Calculated properties

With DFT (PBE), we obtain for a Sb-on-Te substitution (site 3 of 4) in Cd5SeTe4 (space group Cm) (1 in 12) a calculated largest energy gap near the Fermi level of 0.366 eV and a calculated energy of the lowest unoccupied state relative to the highest occupied state of 0.000 eV. When undoped Cd5SeTe4 (alloy, F-43m) is measured, the band gap is 1.43 eV (photoluminescence).
Calculations on the (010) surface of Mg4CdO5 (space group Immm) (4.4 Å film) with DFT (PBEsol) yield a VBM depth below vacuum of 5.16 eV.
Calculations on a neutral N vacancy (site 8 of 8) in Si5GeN8 (space group Pm) (28-atom cell, from the pure elements) with DFT (PBE) (remark: doubtful: it includes the strain energy of another functional's geometry) yield a defect formation enthalpy ΔH_f of 5.40 eV.
Calculations on KLi4TaO5 (space group P-1) with MACE-MPA-0 (machine-learned potential) yield an atomic volume of 11.5 A^3/atom.
With DFT (r2SCAN), we obtain for an atomically thin sheet of PdS3Se3Ta2 (space group Cm) (2 layers) (remark: doubtful) a work function of 5.36 eV.
With LDA (VWN), we obtain for the nickel(111) surface (6.1 Å film) (remark: doubtful: it includes the strain energy of another functional's geometry) a specific surface energy of 2.50 J/m². When Ni (Fm-3m) is measured, the mean surface energy is 2.28 J/m² (solid-vapor surface).
Calculations on an atomically thin sheet of SSeZr (space group P3m1) (4 layers) with DFT-LDA (remark: doubtful) yield an E_vac − E_CBM of 5.51 eV.
With DFT (r2SCAN), we obtain for MgSO4 (space group Cmcm) an atomic volume of 11.4 A^3/atom. As measured, it has a volume of 11.03 Å³/atom (300 K, diffraction).
Calculations on the α-lithium oxide(110) surface (13.1 Å film) with vdW-DF-cx yield a VBM depth below vacuum of 4.74 eV.
Calculations on a sheet of CrSBr (space group Pmmn) (1 layer) with DFT-LDA yield a max. atomic spin moment m_s of 3.135 μ_B.
Calculations on an atomically thin sheet of BiInSb4Te9 (space group Cm) (1 layer) with PBE+D3(BJ) yield a calculated E_gap of 0.42 eV.
With rigid-ion Morse (force field), we obtain for zinc aluminate spinel an atomic volume of 9.3 A^3/atom. In experiments on ZnAl2O4 (Fd-3m), the volume is 9.44 Å³/atom (diffraction).
With DFT-LDA, we obtain for the (100) surface of rutile CrO2 (space group P42/mnm) (8.8 Å film) a DOS near E_F (about ±0.2 eV) of 0.380 states/eV per atom, a spin polarization near the Fermi level of 99.96 % and a max. atomic spin moment m_s of 2.349 μ_B.
Calculations on Ga2NAs (space group P3m1) with PET-OMat-S (machine-learned potential) yield an atomic volume of 17.3 A^3/atom.
Calculations on the (100) surface of BaClBr (space group P4/nmm) (4.9 Å film) with PBE0@PBE yield an E_vac − E_CBM of 1.57 eV.
Calculations on an atomically thin sheet of BiSSbTe2 (space group R3m) (3 layers) with PBE+D3(BJ) yield an energy of cleavage of 0.60 J/m².